Task: estimate the PBEsol result for Mg<sub>6</sub>ZnO<sub>7</sub> (Immm).
Answer: bulk modulus K 165 GPa

Task: estimate the r2SCAN result for CaTiCu<sub>2</sub>Ge (I-4m2) (lattice parameters set to CaTiIr<sub>2</sub>Ge values).
Answer: N(E) within ~0.2 eV of E<sub>F</sub> 0.552 states/eV per atom, Drude ħω_p (rms average over x, y and z) 1.803 eV, Drude plasma frequency for light polarized in the basal plane 2.041 eV, unscreened plasma frequency along c 1.190 eV, ρ<sub>0λ</sub> averaged over transport directions 37.64 10⁻¹⁶ Ω m² and (ρλ)_ab 29.79 10⁻¹⁶ Ω m²

When BiInO3 (Pna21) is measured, the volume is 13.99 Å³/atom (diffraction).
Task: estimate the PBEsol result for BiInO3 (Cm).
Answer: V/N 16.0 Å^3/atom

Q: What does r2SCAN give for Hf<sub>3</sub>ZrTi<sub>2</sub>N<sub>6</sub> (P-6m2)?
A: The phonon-limited basal-plane resistivity at 300 K is 37.81 μΩ cm, the e-ph resistivity at 300 K (I ∥ c) is 13.56 μΩ cm, the dimensionless electron–phonon coupling λ<sub>el</sub>-ph is 0.441 and the mean free path of electrons at 300 K is 6.805 nm.

Task: estimate the r2SCAN result for MgNi<sub>3</sub>S<sub>4</sub> (P-43m) (strained +3% in shear between [001] and [110]).
Answer: N(E) within ~0.2 eV of E<sub>F</sub> 0.791 states/eV per atom, strain energy per atom 1.145 meV per atom and τ 0.718 GPa

Task: estimate the PBEsol result for NiO (R-3m) (uniaxial strain ∥ [11-20]: -1.5%).
Answer: magnetic moment 0.00 μB/atom

Q: What does MACE-MPA-0+D3(BJ) (machine-learned potential) give for Te<sub>4</sub>O<sub>4</sub>Se<sub>3</sub>S (Cm)?
A: The formation energy per atom is -0.55 eV/atom.

Task: estimate the r2SCAN result for In<sub>4</sub>AlAs<sub>5</sub> (I-4m2).
Answer: V/N 27.3 Å^3/atom

Task: estimate the r2SCAN result for NbCo<sub>2</sub>B<sub>2</sub> (I4/mmm).
Answer: length of lattice vector a 3.363 Å, cell length c 8.441 Å, calculated density 8.086 g/cm³ and average nearest-neighbor distance 2.075 Å

Task: estimate the TM result for Mg<sub>3</sub>RhAl<sub>3</sub>Si<sub>2</sub> (P-62m).
Answer: N(E) within ~0.2 eV of E<sub>F</sub> 0.379 states/eV per atom

Task: estimate the TASK result for InGaAlP<sub>3</sub> (P3m1).
Answer: electron band mass 0.19 m0

Task: estimate the mBEEF result for Rb<sub>4</sub>Li<sub>4</sub>Te<sub>3</sub>Se (I4mm).
Answer: formation energy per atom -1.25 eV/atom